DFT results

When LuNbO6Ra2 [Fm-3m] is calculated with DFT (r2SCAN) (remark: without LO-TO splitting), the highest Γ-point phonon frequency is 771 cm⁻¹. When F6VZr [Fm-3m] is calculated with PBE+U (remark: without LO-TO splitting), the highest Γ-point phonon frequency is 611 cm⁻¹. We ran PBE+U on K2NiF4-type CrO4Sr2 (remark: without LO-TO splitting) and found that its highest Γ-point phonon frequency is 738 cm⁻¹. When Cs2F6MoNa [Fm-3m] is calculated with PBE+U (remark: without LO-TO splitting), the highest Γ-point phonon frequency is 475 cm⁻¹. We ran r2SCAN+rVV10 on BF10NbPb [P1] (remark: without LO-TO splitting) and found that its highest Γ-point phonon frequency is 1147 cm⁻¹. In experiments on CoLaO3 (R-3c), the highest zone-centre phonon is 677 cm⁻¹ (Raman). When CoLaO3 [P-1] is calculated with PBEsol+U (remark: without LO-TO splitting), the highest Γ-point phonon frequency is 668 cm⁻¹. We ran r2SCAN+rVV10 on Hg2INaO2 [P6_222] (remark: without LO-TO splitting) and found that its highest Γ-point phonon frequency is 598 cm⁻¹. When Cs2F6InLi [Fm-3m] is calculated with DFT (r2SCAN) (remark: without LO-TO splitting), the highest Γ-point phonon frequency is 455 cm⁻¹.